First-principles data

1. ThCa2S4 (space group Cmmm): LDA (remark: doubtful: it includes the strain energy of another functional's geometry) formation energy -2.12 eV per atom
2. TiNbSi2 (space group Pmn2_1): rMS-RPBEl (remark: doubtful: it includes the strain energy of another functional's geometry) formation energy -0.66 eV per atom
3. CdHgZn2Se4 (space group P3m1): PET-OMAD-S+D3(BJ) (machine-learned potential) formation energy -0.42 eV per atom
4. Li3H2F (space group P-3m1): vdW-DF-cx formation energy -1.36 eV per atom
5. TiKFrCl6 (space group F-43m): r2SCAN formation energy -2.10 eV per atom
6. YScGa2 (space group Amm2): PBEsol formation energy -0.65 eV per atom
7. B7N5P2 (space group I-4m2): r2SCAN formation energy -0.67 eV per atom
8. PtRh2Zr2Y (space group I4/mmm): PBEsol formation energy -0.86 eV per atom
9. Ge2SnS2Te (space group P3m1): HSE06 formation energy -0.16 eV per atom
10. W2Nb2C3 (space group R3m): PBEsol formation energy -0.31 eV per atom
11. SrB2Se4 (space group Cccm): PET-OMAD-S+D3(BJ) (machine-learned potential) formation energy -0.69 eV per atom
12. HgZn3S2Te2 (space group P3m1): r2SCAN formation energy -0.52 eV per atom
13. Lu2OSeF2 (space group R-3m): HSE06 formation energy -3.46 eV per atom
14. GaZnHf4C2 (space group P-6m2): WC formation energy -0.72 eV per atom
15. V2SSeTe2 (space group P3m1): HSE06 (remark: doubtful: it includes the strain energy of another functional's geometry) formation energy -0.79 eV per atom
16. Zr2NbCo2 (space group Immm): MACE-MPA-0 (machine-learned potential) formation energy -0.25 eV per atom
17. PtSeS (space group P2/m): SCAN+rVV10 (remark: doubtful: it includes the strain energy of another functional's geometry) formation energy -0.54 eV per atom
18. Hf4Sr3BaO12 (space group P4/mmm): WC (remark: doubtful: it includes the strain energy of another functional's geometry) formation energy -3.39 eV per atom
19. IrMoTaTi (space group F-43m): HSE06 (remark: doubtful: it includes the strain energy of another functional's geometry) formation energy -0.73 eV per atom
20. LiYPdSn (space group F-43m): r2SCAN formation energy -0.88 eV per atom
21. CuCrO2 (space group Cmcm): HSE06 (remark: doubtful) formation energy -1.72 eV per atom; vs expt.: CuCrO2 (delafossite 3R, R-3m): formation enthalpy = -670.8 kJ/mol (powder, 298 K, third-law analysis of literature emf data with measured heat capacity)
22. SnCdAg2Se4 (space group Pm): PET-OMAD-S (machine-learned potential) formation energy -0.25 eV per atom; vs expt.: SnCdAg2Se4 (orthorhombic, Cmc21): formation enthalpy = -300.8 kJ/mol, or -0.3897 eV/atom (298 K, EMF)
23. AlIn3Si2S2 (space group C2): PBEsol formation energy -0.20 eV per atom
24. CdNaKTe2 (space group I-4m2): WC formation energy -0.78 eV per atom
25. Ag2CdSnS4 (space group Pm): PET-OMAD-S (machine-learned potential) formation energy -0.30 eV per atom; vs expt.: Ag2CdSnS4 (phase not stated): formation enthalpy = -383.3 kJ/mol (298 K)
26. GaIrHfMg (space group F-43m): RPA@r2SCAN formation energy -0.53 eV per atom
27. Pb4MgS5 (space group R3m): r2SCAN+rVV10 formation energy -0.71 eV per atom
28. GaSc3InN5 (space group Imm2): rev-vdW-DF2 (remark: doubtful: it includes the strain energy of another functional's geometry) formation energy -1.23 eV per atom
29. Al3Ru2Ti (space group P4/mmm): OFR2 formation energy -0.57 eV per atom
30. IrGe2 (space group P6/mmm): HSE06 formation energy 0.61 eV per atom
31. Al2NbNi (space group P4/mmm): RPA@r2SCAN formation energy -0.42 eV per atom
32. dititanium carbide (space group P-3m1): PBEsol formation energy -0.67 eV per atom